| compound | symmetry | system | theory | remark | atomic volume [Å3/atom] | experiment |
|---|---|---|---|---|---|---|
| orthorhombic Pb2ZrSnO6 | Pmm2 | - | r²SCAN | - | 14.2 | - |
| trigonal CoPt2Ni2Si4 | P3m1 | -0.5% uniaxial strain along [0001] | LDA | - | 13.4 | - |
| B2 ruthenium aluminide | Pm-3m | - | GGA-PBE | - | 13.6 | volume = 13.39 Å³/atom (diffraction) |
| trigonal AuCuSn2 | P-3m1 | -0.75% uniaxial strain along [1-100] | revPBE+D3(BJ) | - | 20.0 | - |
| VCl2 | C2/m | - | PET-OMat-S+D3(BJ) (machine-learned potential) | doubtful: it relaxed to a cell whose proportions differ from the given one's by over 8% | 20.8 | - |
| rhombohedral ordered InTe0.5S0.5 | R-3m | - | GGA-PBEsol | - | 25.4 | - |
| orthorhombic KScHf2O6 | Amm2 | - | PW91 | - | 14.0 | - |
| tetragonal ordered Sr0.5Ca0.5Br2 | P4/nmm | - | rev-vdW-DF2 | - | 33.3 | - |